Computed values

[PBEsol] Y2S3 (P2_1/m): elastic Debye temperature θD = 320.2 K
[MGGAC] C8H6Se2 (P2_1/c), P = 1 GPa: calculated lowest direct bandgap = 2.847 eV
[rVV10] Nb3Ru3Ge2Si (P31m) (remark: doubtful: it includes the strain energy of another functional's geometry): heat of formation = -0.4 eV per atom
[r2SCAN+D3(BJ)] C4H5N3O2 (P1): calculated band gap = 2.4 eV
[r²SCAN] NbMoS4 (R3m): DOS near EF (about ±0.2 eV) = 0.440 states/eV per atom
[r²SCAN] CrCo7 (P4/mmm), +3% biaxial strain in (001), no Poisson relaxation: DOS near EF (about ±0.2 eV) = 0.843 states/eV per atom, spin polarization near the Fermi level = -0.03 %, largest atomic spin magnetic moment = 2.871 Bohr magnetons
[PET-OMAD-S (machine-learned potential)] HfCoGe (Pnma), +1% uniaxial strain parallel to [010]: mean atomic volume = 15 Å³/atom
[r²SCAN] Hg3STe2 (P3m1), at the lattice parameters of Cd3STe2: calculated band gap = 0.0 eV
[SG4] Li7Nb12O24 (P-1): mean atomic volume = 11 Å³/atom
[r²SCAN] In6N4PAs (P3m1): a = 3.740 Å, unit-cell edge length c = 18.80 Å, density ρ = 6.203 g/cm3, average nearest-neighbour interatomic distance = 2.234 Å, shortest bond length from N to its first coordination sphere = 2.152 Å, maximum distance from N to its first-shell neighbors = 2.247 Å
[HSE06] UReB3 (P6_3/mmc), under biaxial strain of +3.6% in the (0001) plane: mean atomic volume = 12 Å³/atom; vs experiment: unstrained UReB3 (P63/mmc): volume = 11.40 Å³/atom (diffraction)
[HSE06+BSE] C2H4O2SSe (Pc): EB of the lowest-lying direct exciton = 1.975 eV, RI at 589 nm (incl. excitons) = 1.878